Calculations on InAu8 in I4/mmm with DFT-PBEsol yield a volume of 17.4 Å³ per atom.
With DFT-PBEsol, we obtain for Rh3Zr2Hf in Immm (-0.5% biaxial strain in the (001) plane) a volume of 17.5 Å³ per atom.
Calculations on Pd2CuGa in P4/mmm (+0.8% biaxial strain in the (001) plane) with DFT-HSE06 yield a volume of 14.0 Å³ per atom.
With DFT-PBEsol, we obtain for Pb3In3Ir4 in P2/m a volume of 20.4 Å³ per atom.
With OFR2, we obtain for Mg4KPAs2 in P4/mmm a volume of 24.0 Å³ per atom.
With DFT-r2SCAN, we obtain for Ga3Ge2 in R-3m a volume of 19.3 Å³ per atom.
With rev-vdW-DF2, we obtain for SnS in Imm2 (+2% uniaxial strain along [001]) a volume of 24.8 Å³ per atom. Experimentally, unstrained SnS (Pnma) has a volume of 24.54 Å³/atom (diffraction).
Calculations on Re2Nb2S7Te in Pm with rVV10 yield a volume of 19.9 Å³ per atom.
Calculations on In2Hf2C in R-3m (+1.5% biaxial strain in the (0001) plane) with DFT-r2SCAN yield a volume of 19.9 Å³ per atom.
With rev-vdW-DF2, we obtain for WSe3 in P4/mbm a volume of 34.8 Å³ per atom.
With r2SCAN+D3(BJ), we obtain for VS2H in R3m a volume of 13.1 Å³ per atom.
Calculations on WNb5C3N3 in P3m1 (-0.75% biaxial strain in the (10-10) plane) with DFT-r2SCAN yield a volume of 10.9 Å³ per atom.
With DFT-r2SCAN, we obtain for IrRh5Al8 in P2/m (+1.5% biaxial strain in the (001) plane) a volume of 14.9 Å³ per atom.
Calculations on Lu2SbO2 in I4/mmm with SevenNet-0 (machine-learned potential) yield a volume of 18.7 Å³ per atom.
Calculations on MnCrHf2 in Fm-3m (-2% uniaxial strain along [111]) with MACE-MPA-0 (machine-learned potential) yield a volume of 16.2 Å³ per atom.
Calculations on MgPd4Zn3 in P4/mmm with DFT-r2SCAN yield a volume of 14.3 Å³ per atom.
Calculations on Sn4CaSrO10 in P1 with DFT-HSE06 yield a volume of 13.5 Å³ per atom.
With PET-OMat-S (machine-learned potential), we obtain for AuPtTaMg in P4mm a volume of 16.9 Å³ per atom.
With DFT-r2SCAN, we obtain for Rh2LaO6 in P-31m a volume of 13.3 Å³ per atom.
With r2SCAN+rVV10, we obtain for PbPd5As in P4/mmm (-2.4% biaxial strain in the (001) plane) a volume of 16.3 Å³ per atom.
Calculations on ZnPdNiLa2 in Imm2 with DFT-PBEsol yield a volume of 20.9 Å³ per atom.
With r2SCAN+D3(BJ), we obtain for YSeCl in Pmmn a volume of 28.5 Å³ per atom.
With r2SCAN+D3(BJ), we obtain for C20H14N2 in P-1 (at 2 GPa) a volume of 8.0 Å³ per atom. Experiment gives C20H14N2 (P-1) at ambient pressure a volume of 9.23 Å³/atom (293 K, diffraction).
Calculations on Au9CuAg2 in C2/m with DFT-PBEsol yield a volume of 16.5 Å³ per atom.